DFT results

Within PET-MAD-S 1.6 (machine-learned potential), Zr2Ru in P-3m1 is found to have a VRH shear modulus G of 46.22 GPa, a Hill Young's modulus EH of 123.5 GPa, an elastic modulus C11 of 182.7 GPa, an elastic modulus C12 of 100.5 GPa, an elastic modulus C13 of 102.5 GPa and an elastic modulus C33 of 157.6 GPa.
Within DFT (r2SCAN), RhNiCu2 in Fm-3m (constrained to the RhNiZn2 lattice) is found to have a mean NN distance of 2.532 Å and an average of the 8 shortest interatomic distances from the Cu site of 2.532 Å.
α-AlF3 in R-3c was studied in vdW-DF, where its average volume per atom equals 11.5 Å³/atom. In experiments on AlF3 (R-3c), the volume is 10.90 Å³/atom (diffraction).
Within DFT (r2SCAN), CsTaTeO6 in P312 is found to have an electron effective mass m* of 0.66 mₑ.
Within PET-MAD-S 1.6 (machine-learned potential), K2NiF4-type Rb2ZnF4 is found to have an average volume per atom of 16.6 Å³/atom.
Within BEEF-vdW, chalcopyrite ZnSiN2 ((001) biaxial strain, ε = +2.4%) is found to have a calculated minimum direct band gap of 3.150 eV.
Within SevenNet-0+D3(BJ) (machine-learned potential), CaWS4 in I4_1/a is found to have an average volume per atom of 23.3 Å³/atom.
Within DFT-PBEsol, SrMgAu2Ga2 in P-3m1 (remark: without LO-TO splitting) is found to have a highest-frequency Γ mode without LO–TO splitting of 228 cm^-1.
Within DFT-PBEsol, Sr2Sn in Fm-3m is found to have an elastic modulus C44 of 13.67 GPa, a Poisson's ratio (Voigt–Reuss–Hill average) of 0.248, a polycrystalline longitudinal elastic wave velocity vl of 3.517 km/s, a vt (polycrystal) of 2.035 km/s and a θD from elastic constants of 194.3 K.
Within DFT (LDA), YGaSe3 in R3m is found to have a calculated band gap of 0.19 eV.
LaYPtCu in Amm2 was studied in r²SCAN+SOC, where its formation energy per atom equals -0.75 eV per atom.
GeSiCSn in P3m1 was studied in hybrid DFT (HSE06), where its density of electronic states g(E) within roughly 0.2 eV on either side of the Fermi level equals 0.016 states/eV per atom.
FeAuF6 in R-3 ((10-10) biaxial strain, ε = +1.6%) was studied in hybrid DFT (HSE06), where its lattice constant c equals 14.13 Å, its density ρ equals 5.088 g cm⁻³, its mean NN distance equals 1.946 Å, its distance from iron to the closest atom in its first coordination shell equals 1.923 Å, its first-shell Fe bond distance (max.) equals 1.927 Å and its (10-10) out-of-plane strain equals -0.593 %.
LaTeI in P4/nmm was studied in hybrid DFT (HSE06), where its calculated minimum direct band gap equals 1.232 eV.
Within DFT-PBEsol, CdHg3SSeTe2 in Amm2 is found to have a bulk elastic modulus of 47 GPa.
Within optB88-vdW, GePb2Te3 in P-3m1 (P = 2 GPa) is found to have an average volume per atom of 31.2 Å³/atom.
MgZr2Ir3 in P4/mmm was studied in hybrid DFT (HSE06), where its density of electronic states g(E) within roughly 0.2 eV on either side of the Fermi level equals 0.413 states/eV per atom.
Within mBEEF, Ge3Sn3S4Se2 in P3m1 (remark: doubtful: it includes the strain energy of another functional's geometry) is found to have a formation energy per atom of -0.17 eV per atom.
ZrVCr4 in F-43m was studied in DFT (LDA), where its formation energy per atom equals 0.04 eV per atom.
Within DFT-PBEsol, CrGeF6 in R-3 is found to have a VRH shear modulus G of 15.82 GPa, a Hill Young's modulus EH of 37.17 GPa, a largest atomic spin magnetic moment of 3.193 μ_B, a Poisson's ratio (Voigt–Reuss–Hill average) of 0.175, a polycrystalline longitudinal elastic wave velocity vl of 3.307 km/s and a vt (polycrystal) of 2.076 km/s.
CaRuAs in P-6m2 was studied in DFT (r2SCAN), where its formation energy per atom equals -0.57 eV per atom.
Within DFT-PBEsol, CsY2TlSe4 in P-6m2 (-0.5% uniaxial strain along [0001]) is found to have an average volume per atom of 29.3 Å³/atom.
Within DFT (r2SCAN), KClF2 in C2/m (remark: doubtful) is found to have a direction-averaged hole mass mh (harmonic mean) of 4.225 mₑ.
Fe2Pd3Au in P4/mmm was studied in WC, where its density of electronic states g(E) within roughly 0.2 eV on either side of the Fermi level equals 0.749 states/eV per atom, its spin polarization P close to the Fermi level equals -60.79 % and its largest atomic spin magnetic moment equals 3.047 μ_B.